First-principles data

MnP-type PdGe (Pnma, orthorhombic) by DFT-PBE (remark: doubtful: it includes the strain energy of another functional's geometry) => E_f -0.43 eV/atom
HfTaAlC (P-3m1, trigonal) by DFT (LDA) => mean density of states in a window of roughly ±0.4 eV centred on E_F 0.331 states/eV per atom
Al4As3Sb (Pmm2, orthorhombic), neutral Sb self-interstitial, 32-atom supercell by WC => cell spin magnetic moment 0.925 μB, largest single-site spin moment (m_max) 0.336 μB
TiTaNb3Ru5 (Pm) by DFT-PBE => unit cell dimension a 6.939 Å, b lattice parameter 3.099 Å, lattice constant c 7.320 Å
Ti2CSn MAX phase, Nb at the Ti position, biaxially strained by +1.6% in the ordered crystal's own (0001) plane, 1 out of 16 by DFT-r2SCAN (remark: doubtful) => energy of substitution 0.56 eV
Al2PBi (R3m, rhombohedral) by DFT-PBE => volume 26.4 Å^3/atom
low quartz (SiO2), (0001)-oriented surface, film 16.3 angstroms in thickness by DFT-r2SCAN => IP 8.71 eV; vs experimental value: SiO2 (amorphous): ionisation energy 9.4 eV
TaWS2Se2 (P3m1) by vdW-DF-C09 => mean density of states in a window of roughly ±0.4 eV centred on E_F 0.352 states/eV per atom
CoAlO3 (11-20) surface (R-3, rhombohedral), film 4.8 angstroms in thickness by DFT-PBEsol => ⟨d_NN⟩ 1.815 Å, vertical distance between the film's topmost and bottommost nuclei 4.274 Å, shortest interatomic distance d_min 1.770 Å
In2Ge2O7 (Fd-3m, cubic), Pb at the In position, substitution level 1/8 by DFT-PBE => theoretical largest energy gap near the Fermi level 0.604 eV, theoretical E_gap (HOMO-LUMO) 0.000 eV; vs experimental value: undoped In2Ge2O7 (C2/m): band gap 4.43 eV
ZrSiSe (P4/nmm, tetragonal) by PET-OMAD-S (machine-learned potential) => volume 18.0 Å^3/atom; vs experimental value: volume 18.30 Å³/atom (diffraction)
PtCdSb3 (I4mm, tetragonal), freestanding sheet, 2L by PBE+D3(BJ) => mean density of states in a window of roughly ±0.2 eV centred on E_F 0.506 states/eV per atom